Computed values

Formula & Space group & Case & Method & Average volume per atom [A^3/atom] & lab value \\
\hline
Cd4SbP3 & Pc & - & r2SCAN+rVV10 & 23.1 & - \\
rocksalt tin selenide & Fm$\bar{3}$m, No. 225 & - & r2SCAN+rVV10 & 26.8 & volume = 27.27 Å³/atom (diffraction) \\
Fe$_{2}$Al$_{2}$SiTe$_{2}$ & R$\bar{3}$m, No. 166 & - & DFT (r2SCAN) & 20.6 & - \\
Ba$_{3}$Be$_{4}$Si$_{4}$B$_{4}$O$_{21}$ & Pc, No. 7 & - & DFT (r2SCAN) & 10.3 & - \\
Ti$_{2}$Nb$_{3}$Co$_{4}$CuSi$_{5}$ & I$\bar{4}$m2, No. 119 & - & DFT (r2SCAN) & 14.6 & - \\
SiOS & I4$_{1}$/a, No. 88 & - & DFT (r2SCAN) & 18.9 & - \\
AlH$_{2}$SI$_{3}$ & P2$_{1}$, No. 4 & - & r2SCAN+rVV10 & 29.7 & - \\
TiMo$_{3}$N & P4/nmm, No. 129 & - & DFT (r2SCAN) & 13.3 & - \\
PbZrO3 & Pbam & no spin & hybrid DFT (HSE06) & 14.3 & PbZrO3 (Pbam): volume = 14.27 Å³/atom (100 K, diffraction) \\
GaTiS$_{2}$ & P6$_{3}$/mmc, No. 194 & - & DFT (r2SCAN) & 20.1 & - \\
La$_{3}$SiN$_{4}$F & Pnma, No. 62 & - & r2SCANh & 14.7 & - \\
CaSnSe$_{2}$ & R$\bar{3}$m, No. 166 & - & hybrid DFT (HSE06) & 27.2 & - \\
HfNb2Cu & C2/m & - & DFT (r2SCAN) & 17.4 & - \\
MgHfH$_{4}$ & P6$_{3}$mc, No. 186 & - & DFT (r2SCAN) & 8.6 & - \\
LaAcSb$_{2}$ & R$\bar{3}$m, No. 166 & - & DFT (r2SCAN) & 37.4 & - \\
UWO6 & P1 & - & r2SCAN+U & 15.1 & - \\